Simulation summary

Q: What does HSE06@PBE give for a (10-10)-oriented surface of lithium iodate (LiIO3) (P63) (4.7 Å film)?
A: The calculated lowest direct bandgap is 6.164 eV.

Task: estimate the DFT (r2SCAN) result for a thin (010)-oriented layer of AgOF (about 10 Å thick (on the ordered crystal's own axes)) (remark: doubtful: the cell's symmetry or starting geometry may have kept it from a lower structure).
Answer: calculated lowest direct bandgap 0.375 eV

Task: estimate the TASK result for a 2D sheet of In2Po5 (C2/m) (1 layer).
Answer: calculated lowest direct bandgap 1.736 eV

Task: estimate the HLE17 result for AlRbPH(11-20) surface (P63mc) (4.0 Å film).
Answer: calculated lowest direct bandgap 2.894 eV

Task: estimate the hybrid DFT (HSE06) result for SnLiBr3(11-20) surface (R3c) (3.6 Å film).
Answer: calculated lowest direct bandgap 4.322 eV

Task: estimate the HSE06+D3 result for TaScS4 (P2/m).
Answer: calculated lowest direct bandgap 0.849 eV

Q: What does DFT (r2SCAN) give for SnLiAs(10-11) surface (R-3m) (10.8 Å film)?
A: The calculated lowest direct bandgap is 0.771 eV.

Task: estimate the hybrid DFT (HSE06) result for WScN3(010) surface (P21/m) (6.9 Å film).
Answer: calculated lowest direct bandgap 2.438 eV

Q: What does r²SCAN+rVV10 give for PbMgBr4 (P2/m)?
A: The calculated lowest direct bandgap is 3.867 eV.

Q: What does hybrid DFT (HSE06) give for ordered Si0.5Ge0.25Sn0.25(100) surface (P2/m) (6.7 Å film, hydrogen-capped)?
A: The calculated lowest direct bandgap is 0.965 eV.

Task: estimate the vdW-DF-cx result for a 2D sheet of AlGeTe3 (P-31m) (2 layers).
Answer: calculated lowest direct bandgap 1.240 eV

Q: What does HSE12s give for LaNa3Cl6 (R-3)?
A: The calculated lowest direct bandgap is 6.897 eV and the hole eff. mass (directional harmonic avg.) is 3.049 m₀.

Q: What does hybrid DFT (HSE06) give for TiHf2SiC4(11-20) surface (P3m1) (6.8 Å film)?
A: The calculated lowest direct bandgap is 1.490 eV.

Q: What does rev-vdW-DF2 give for a 2D sheet of Ge6SnTe8 (R-3) (2 layers) (remark: doubtful: the gap is so narrow that the bands may be crossed or inverted)?
A: The calculated lowest direct bandgap is 0.291 eV.

Task: estimate the DFT (r2SCAN) result for CuRbO2(100) surface (C2/c) (9.6 Å film).
Answer: calculated lowest direct bandgap 0.753 eV

Q: What does DFT (r2SCAN) give for RbKZn2P2 (P-3m1)?
A: The calculated lowest direct bandgap is 1.208 eV.

Q: What does GW (G0W0 from PBE) give for ordered BaSe0.5Te0.5(001) surface (Pmmn) (9.6 Å film)?
A: The calculated lowest direct bandgap is 3.245 eV.

Task: estimate the r²SCAN+D3(BJ) result for ZnCa5O6(010) surface (C2/m) (10.0 Å film).
Answer: calculated lowest direct bandgap 2.381 eV

Task: estimate the hybrid DFT (HSE06) result for KCsO (C2/m).
Answer: calculated lowest direct bandgap 1.702 eV

Q: What does HISS give for LaBaNO(100) surface (Pca21) (11.1 Å film)?
A: The calculated lowest direct bandgap is 1.688 eV.

Q: What does PBEsol+D3 give for Zn2CdSeTe2(100) surface (I-4m2) (4.3 Å film)?
A: The calculated lowest direct bandgap is 2.041 eV.

Task: estimate the r²SCAN-L result for In4AlPSb4 (Imm2) (remark: doubtful: the gap is so narrow that the bands may be crossed or inverted).
Answer: calculated lowest direct bandgap 0.103 eV

Q: What does r²SCAN+SOC give for CdZn2STe2 (P3m1)?
A: The calculated lowest direct bandgap is 0.853 eV.

Task: estimate the rVV10 result for a sheet of Mo5Se8Te2 (Cm) (2 layers).
Answer: calculated lowest direct bandgap 1.246 eV

Task: estimate the r²SCAN+D3(BJ) result for a 2D sheet of ordered HfS1.5Se0.5 (Pm) (1 layer).
Answer: calculated lowest direct bandgap 1.338 eV

Task: estimate the HSE03 result for Pb2MgS2Se(11-20) surface (P3m1) (4.1 Å film).
Answer: calculated lowest direct bandgap 3.080 eV

Q: What does GW (G0W0 from PBEsol) give for a 2D sheet of ordered GeSe0.75Te0.25 (P21/m) (2 layers)?
A: The calculated lowest direct bandgap is 1.589 eV.

Q: What does r²SCAN+D3(BJ) give for a sheet of monoclinic GaTe (C2/m) (1 layer)?
A: The calculated lowest direct bandgap is 1.794 eV.
As measured, GaTe (C2/m) has a band gap of 1.67 eV (nanostructure, 4 layers, room-temperature photoluminescence peak).

Task: estimate the HISS result for ordered Cd0.4Hg0.6S0.6Se0.4(010) surface (Imm2) (8.5 Å film).
Answer: calculated lowest direct bandgap 1.937 eV

Task: estimate the vdW-DF-cx result for the (010) surface of Sr3Cu2O5 (Immm) (5.9 Å film).
Answer: calculated lowest direct bandgap 0.166 eV

Q: What does HSE12s+SOC give for a 2D sheet of ReWTaS6 (Cm) (2 layers)?
A: The calculated lowest direct bandgap is 1.407 eV.

Task: estimate the hybrid DFT (HSE06) result for Ga6PAs5(100) surface (C2) (6.0 Å film).
Answer: calculated lowest direct bandgap 0.910 eV